DFT results

crystal; space group; system; method; volume [Å³ per atom]; experiment
BaSr(O2)2; P1; no spin; r²SCAN0; 15.6; -
HfN₅Sc₄; #87; -; DFT (r2SCAN); 11.4; -
C₆NbTi₅; #12; -; DFT (r2SCAN); 10.3; -
PdSeSn; #198; -; r²SCAN+rVV10; 20.9; -
Sc4HfN4; I4/m; -; DFT-LDA; 12.2; -
LaTaN3; Imma; -; DFT (r2SCAN); 13.4; -
Ac₂PtTe; #194; -; r²SCAN+rVV10; 34.3; -
Hf₂N₃Ti₂; #166; -; DFT (r2SCAN); 12.0; -
Cd₃Li₃Sn; #176; -; DFT (r2SCAN); 19.5; -
Al₅HfRh₆; #65; -; DFT (r2SCAN); 13.9; -
chalcopyrite AlCuS₂; -; -; HSEsol; 18.1; volume = 18.38 Å³/atom (diffraction)
InNb2O6; C2/m; -; DFT (r2SCAN); 13.5; -
NiSiTh; #109; -; DFT (r2SCAN); 19.4; -
tetragonal spinel GeO₄Zn₂; -; -; DFT (r2SCAN); 10.4; GeO4Zn2 (R-3): volume = 13.41 Å³/atom (diffraction)
O₉Sr₃W₂; #15; -; r²SCANh; 12.8; -
Ge-II; -; -; DFT (r2SCAN); 18.7; Ge (Fd-3m): volume = 22.64 Å³/atom (298 K, diffraction)
Pd₃Se; #63; -; DFT (r2SCAN); 16.7; -
Mg₁₆P₁₆PdSr₇; #8; -; r²SCANh; 23.0; -
W5N6; P63/mcm; -; DFT (r2SCAN); 10.6; -
OSeZr; #198; -; hybrid DFT (HSE06); 16.4; -
CaPt₅Si₁₂; #12; -; DFT (r2SCAN); 16.7; -
LuZn3N3; P63/mmc; -; DFT (r2SCAN); 12.0; -
Li2CuSn; F-43m; -; DFT (r2SCAN); 15.3; volume = 15.49 Å³/atom (diffraction)
B2 RhY; -; -; DFT (r2SCAN); 20.0; volume = 19.77 Å³/atom (diffraction)